DFT results

- Ni12Pt3Al (P4/mmm), (114) surface: r²SCAN surface energy per unit area 1.91 J m⁻²
- YPd2P2 (I4/mmm), (103) surface: RPBE RPBE adsorption energy of CO -0.552 eV
- HfTeS (P-3m1): rev-vdW-DF2 ρ 7.17 g/cm³, E_compound − E_competing phases 15 meV per atom, electronic density of states at the Fermi level N(E_F) 0.20 per eV per atom
- V32C15O (C2), non-spin-polarized: r²SCAN ρ 5.88 g/cm³, cohesive energy 6.18 eV/atom, electronic density of states at the Fermi level N(E_F) 0.359 per eV per atom
- AlAgPd2 (P4/mmm), (1 1 0) facet: r²SCAN surface energy per unit area 1.40 J m⁻²
- NiMg5Nd (Cmcm), (0 2 1) facet, non-spin-polarized: r²SCAN surface energy per unit area 0.97 J m⁻²
- Ni6Pr3Si2 (Im-3m): r²SCAN E_f -0.48 eV/atom
- Be7Al8ReSi8N24 (P1): r²SCAN ρ 3.85 g/cm³, E_compound − E_competing phases 156 meV per atom, cohesive energy 5.75 eV/atom
- Ag2HgGeSeS3 (Pc): r²SCAN+rVV10 atomic volume 23.4 Å^3/atom
- WVHf (Imma), (1 1 2) facet: r²SCAN surface energy per unit area 2.79 J m⁻²
- MnNiLu2O6 (P2_1/c): r²SCAN+U maximum local magnetic moment 2.70 μ_B, J_s 0.55 T, ferromagnetic stabilization energy relative to the lowest competing magnetic order 9 meV per magnetic atom [experiment: saturation moment per atom = 0.52 μB (2.5 K, magnetometry)]
- HgAg2GeSe2S2 (C2), (1 0 0) facet: HSE06, as a correction to r²SCAN+rVV10 (remark: about 0.3 eV more on a face of like energy) ionisation potential at the HSE06 level 5.50 eV, HSE06 electron affinity of the most stable surface 4.46 eV